Ga₂Al₂AsP₃ in Fmm2, -1% uniaxial strain along [010] / rSCAN / mean electron effective mass: 0.37 m_e
Cd₄S₃Te in P3m1 / Stillinger-Weber (force field) / volume: 26.9 Å³/atom
NiSnN₂ (nickel tin nitride) in P3m1 / PET-OMat-S (machine-learned potential) / formation energy: 0.40 eV/atom
TaW₂Nb₂ intermetallic in I4/mmm / MACE-MPA-0 (machine-learned potential) (remark: without LO-TO splitting) / highest zone-center phonon frequency: 237 cm-1
Sn2Ge5Si in I-42m, -2% biaxial strain in the (001) plane / GGA-PBEsol / volume: 24.6 Å³/atom
BaCaTi₂O₆ (barium calcium titanium oxide) in P4/mmm, +0.5% biaxial strain in the (001) plane / GGA-PBEsol / lattice constant a: 3.928 Å / lattice constant c: 7.777 Å / density: 5.109 g/cm³ / mean distance to the nearest neighbour: 2.099 Å / shortest distance from Ti to its first shell of neighbours: 1.887 Å / longest distance from Ti to its first shell of neighbours: 2.002 Å
NbW3S8 in P-6m2 / PBE+D3(BJ) / volume: 17.7 Å³/atom
In₆GaP₅As₂ in I4mm, +0.8% biaxial strain in the (001) plane / PET-OMat-S (machine-learned potential) / energy relative to the unstrained cell: 1.139 meV/atom / mean in-plane stress, positive in tension: 1.025 GPa
HfSn3S2Se6 in P3m1, -0.8% biaxial strain in the (0001) plane / PBE+D3(BJ) / energy relative to the unstrained cell: 1.312 meV/atom / mean in-plane stress, positive in tension: -1.069 GPa
Ni₂GaAs (nickel gallium arsenide) in Pmc2₁, +2% biaxial strain in the (001) plane / MACE-MPA-0 (machine-learned potential) / energy relative to the unstrained cell: 3.662 meV/atom / mean in-plane stress, positive in tension: 2.081 GPa
chalcopyrite CuInSe₂, +0.8% biaxial strain in the (100) plane / LDA / energy relative to the unstrained cell: 0.558 meV/atom / mean in-plane stress, positive in tension: 0.468 GPa
LuScTa₂O₈ (lutetium scandium tantalum oxide) in P2 / r²SCAN / volume: 12.0 Å³/atom
Zr2N2S in P63/mmc, +2.25% shear strain between [1-100] and [11-20] / HSE06@PBE / calculated band gap: 1.64 eV; vs lab value: Zr2N2S (P63/mmc): optical gap 2.9 eV (film, nanostructure, 99 nm, ellipsometry)
RbNi4Sn6 in Fddd / GGA-PBE / largest spin moment on one atom: 0.000 μB
Ge₇Si₉ in Pm / PET-OMat-S (machine-learned potential) / volume: 21.7 Å³/atom
Cu₂SnGeO₆ in R3 / SevenNet-0 (machine-learned potential) / volume: 11.2 Å³/atom
Pt₃IrAl₄ intermetallic in R3 / r2SCAN+rVV10 / volume: 14.3 Å³/atom
wurtzite MgTe in P6₃mc / LDA / calculated smallest direct gap: 2.432 eV; vs lab value: band gap 3.49 eV (β, wurtzite, direct)
Mg₄SeTe₃ in P3m1 / GGA-PBEsol / lowest optical phonon at the zone centre (negative if imaginary): 29.51 cm⁻¹
Sr₃Hf₂SnO₉ (strontium hafnium tin oxide) in P4/mmm / TPSS / mean electron effective mass: 0.42 m_e
Fe₃Co₂Ni intermetallic in P4/mmm, +3% uniaxial strain along [001] / EAM (force field) / volume: 11.4 Å³/atom
rock-salt ZnO in Fm-3m, -1% uniaxial strain along [110] / GW (G₀W₀@PBE) / calculated smallest direct gap: 3.432 eV; vs lab value: unstrained ZnO (hexagonal, P63mc): band gap 3.3 eV
CoPdGeSi in Pmm2, on the lattice of CoNiGeSi / GGA-PBE (remark: doubtful) / spin polarisation near the Fermi level: -35.05 %
HfTa in P4/mmm / GGA-PBEsol / lowest optical phonon at the zone centre (negative if imaginary): 73.44 cm⁻¹